Calculated properties

aluminum bismuth phosphide (Al2BiP) [No. 122] was studied in AFQMC on cohesion (with the RPA's size correction), where its atomisation energy per atom calculated with AFQMC equals 3.65 eV atom⁻¹ and its relative correlation contribution to the cohesive energy equals 46 %.
barium copper indium sulfide (Ba2CuInS4) [No. 5] was studied in r2SCAN, where its theoretical band gap equals 1.9 eV.
Within the learned potential PET-MAD, at its own relaxed structure and not DFT's, SrSO4 (strontium sulfate) [No. 15] is found to have a MLIP-relaxed volume of 14.49 Å3/atom, a formation energy from a machine learning potential at its own optimized geometries of -2.421 eV atom⁻¹ and an energy relative to competing phases from a machine-learning potential at its own optimized geometries of 11 meV atom⁻¹. When SrSO4 (Pnma) is measured, the volume is 12.79 Å³/atom (diffraction). When SrSO4 (celestite, Pnma) is measured, the formation enthalpy is -345.3 kcal/mol (298 K).
Within r2SCAN, the (01-11) surface of Cr2Ru3Al [P-3m1] is found to have a surface energy of 2.6 J m⁻².
Within r2SCAN, Sr2Mo2O5 [I4/mmm] is found to have a ΔHf of -2.5 eV atom⁻¹.
Within r2SCAN+rVV10, francium telluride (Fr2Te) [No. 194] is found to have a ΔHf of -1.2 eV atom⁻¹.
Ti3MoN5 [P-6m2] was studied in r2SCAN, where its ΔHf equals -1.2 eV atom⁻¹.
Y2Mo2O7 [I41/a] (transition: Curie) was studied in HSE06 fit to orders, Monte Carlo, where its Curie point from an HSE06 fit to magnetic orderings equals 66 K.
Within r2SCAN, SrZn2O(TeO3)2 [C2] is found to have a D_calc of 4.78 g/cm³ and an E_coh of 4.06 eV atom⁻¹.
vanadium molybdenum nitride (VMoN2) [No. 194] was studied in r2SCAN, where its elastic shear modulus equals 169 GPa and its Young's modulus (Y) equals 425 GPa.
Within r2SCAN, lanthanum scandium hafnium oxide (LaScHfO5) [No. 4] is found to have a theoretical band gap of 4.6 eV.
gallium tantalum oxide (Ga2TaO3) [No. 63] was studied in r2SCAN, where its D_calc equals 6.27 g/cm³, its decomposition energy (negative if stable) equals 178 meV atom⁻¹, its E_coh equals 5.61 eV atom⁻¹ and its DOS at the Fermi level equals 0.17 per eV per atom.
Within r2SCAN, Na2O [Fm-3m] is found to have an elastic shear modulus of 35 GPa and a Young's modulus (Y) of 85 GPa.
Within r2SCAN, zirconium molybdenum oxide (ZrMo2O5) [No. 1] is found to have a mean atomic volume of 12 Å3/atom.
Within r2SCAN+U, orthorhombic neodymium cobaltite [No. 62] is found to have an elastic shear modulus of 105 GPa and a Young's modulus (Y) of 269 GPa.
DyLu2Co9 [R-3m] was studied in r2SCAN (remark: 4f moments left out), where its magnetic moment equals 1.1 Bohr magnetons per atom.
W2FePd intermetallic [No. 2] was studied in r2SCAN, where its D_calc equals 14.84 g/cm³, its decomposition energy (negative if stable) equals 42 meV atom⁻¹, its E_coh equals 6.20 eV atom⁻¹ and its DOS at the Fermi level equals 0.51 per eV per atom.
FeNi4Al6 [Immm] was studied in r2SCAN, where its elastic shear modulus equals 93 GPa and its Young's modulus (Y) equals 231 GPa.
The (110) surface of YThCrCoSi4 [Pmmn] was studied in r2SCAN, where its surface energy equals 1.6 J m⁻².
lanthanum zinc oxide (LaZnO2) [No. 11] was studied in r2SCAN, where its mean atomic volume equals 15 Å3/atom.
The (101) surface of LiMnP [Pnma] was studied in r2SCAN, where its surface energy equals 0.8 J m⁻².
The (20-1) surface plane of Al2InBeSiN5 [No. 4] was studied in r2SCAN, where its surface energy equals 1.9 J m⁻².
CrO2 [I-42d] was studied in r2SCAN+U, where its D_calc equals 2.78 g/cm³, its decomposition energy (negative if stable) equals 274 meV atom⁻¹ and its DOS at the Fermi level equals 0.06 per eV per atom. Measurements on CrO2 (P42/mnm) find a density of 4.8 g/cm³ (powder).
The (111) surface of Th4AuBi2As [P4/mmm] was studied in r2SCAN+rVV10, where its electron work function equals 3.6 eV.
CaNiScO4 [P21/c] was studied in r2SCAN+U, where its maximum magnetic moment on an individual atom equals 1.04 Bohr magnetons, its magnetization equals 0.00 T and its energy by which FM order is favored over the best competing order equals -3 meV per magnetic atom.
Mg3Be2C5N10 [No. 12] was studied in r2SCAN, where its magnetic moment equals 0.0 Bohr magnetons per atom.
Within r2SCAN, the (211) surface plane of calcium iridium aluminum silicide (Ca4IrAlSi2) [No. 140] is found to have an electron work function of 2.5 eV.
Within r2SCAN, Lu2MoO5 [C2/m] is found to have a theoretical minimum direct band gap of 0.15 eV.
Within r2SCAN, calcium palladium telluride (Ca2PdTe) [No. 63] is found to have an elastic shear modulus of 20 GPa and a Young's modulus (Y) of 50 GPa.
CuGa2O4 (copper(II) gallate) [No. 51] was studied in r2SCAN+U, where its bulk modulus K equals 190 GPa.
Within r2SCAN, vanadium ruthenium silicide (VRu4Si3) [No. 229] is found to have a mean atomic volume of 13 Å3/atom.
Within r2SCAN, lithium barium holmium oxide (Li3BaHoO4) [No. 12] is found to have a ΔHf of -2.7 eV atom⁻¹.